Computed values

According to rMS-RPBEl, Sc5Co4Ni (space group P4/mmm) (+0.8% uniaxial strain along [100]) has a net magnetic moment μ of 0.14 μB per atom.
At the HSE06 level, RhPtNiAl3 (space group P3m1) (-4.5% biaxial strain in the (0001) plane) shows a density of states within about 0.2 eV of the Fermi energy of 0.391 states/eV per atom.
According to PET-OMat-S (machine-learned potential), Ga6PAs4Sb (space group P3m1) has a lowest ω_opt(Γ) (< 0 if imaginary) of 28.94 cm^-1.
At the revPBE0 level, SnGeTiO6 (space group P312) shows a mean atomic volume of 10.5 Å³ per atom.
According to r²SCAN, Sn2GeSi5 (space group P3m1) (+1.6% biaxial strain parallel to (0001), zero out-of-plane strain) has a density of states within about 0.2 eV of the Fermi energy of 0.038 states/eV per atom, an energy relative to the unstrained structure of 6.744 meV per atom and a half-trace of the in-plane stress tensor (compression negative) of 2.756 GPa.
At the rVV10 level, PtTiS2Se2 (space group P-3m1) (remark: without LO-TO splitting) shows a maximum zone-center phonon frequency (no LO-TO splitting) of 316 cm^-1.
At the PBEsol level, Hg2InAlCl4 (space group Cm) shows an E_form of -0.97 eV per atom.
According to r²SCAN, Sr2SiF8 (space group C2/m) (+3% uniaxial strain along [001], other dimensions held) (remark: without LO-TO splitting) has a maximum zone-center phonon frequency (no LO-TO splitting) of 794 cm^-1.
At the r²SCAN level, Ta3NaCs2O9 (space group P-3m1) (remark: without LO-TO splitting) shows a maximum zone-center phonon frequency (no LO-TO splitting) of 835 cm^-1.
According to r²SCAN, AuBO2 (space group Cc) has a calculated band gap of 1.40 eV.
According to r2SCAN-L, WBaO3 (space group Pm-3m) has a density of states within about 0.2 eV of the Fermi energy of 0.357 states/eV per atom.
At the v2-sregTM level, MgPtNiZn (space group I-4m2) shows a density of states within about 0.2 eV of the Fermi energy of 0.290 states/eV per atom and an average electron speed at the Fermi level of 8.116 10⁵ m/s.
According to r²SCAN, NbCo2Si2 (space group I4/mmm) (keeping the Co2HfSi2 lattice) has a density of states within about 0.2 eV of the Fermi energy of 0.548 states/eV per atom.
Experiment gives unstrained SiO2 (P42/mnm) a highest zone-centre phonon of 966.2 cm⁻¹ (Raman). At the r²SCAN level, SiO2 (space group P21/c) (-2.4% biaxial strain in the (001) plane, other dimensions held) (remark: without LO-TO splitting) shows a maximum zone-center phonon frequency (no LO-TO splitting) of 1196 cm^-1.
According to PET-OMAD-S (machine-learned potential), SnCd2GeAs4 (space group I-4) has a mean atomic volume of 26.5 Å³ per atom.
At the PET-MAD-S 1.6 (machine-learned potential) level, MgCdCaSi2 (space group I-4m2) shows an E_form of -0.30 eV per atom.